Computed values

- L12 FeNi3: EAM (force field) isotropic shear modulus μ (Hill approximation) 69.89 GPa, Young's modulus (Voigt–Reuss–Hill average) 182.9 GPa, C11 202.1 GPa, C12 137.8 GPa, C44 116.8 GPa, Poisson's ratio (Hill) 0.308 [experiment: C11 246 GPa (298 K), C12 153.8 GPa (rectangular parallelepiped resonance), C44 124 GPa (298 K)]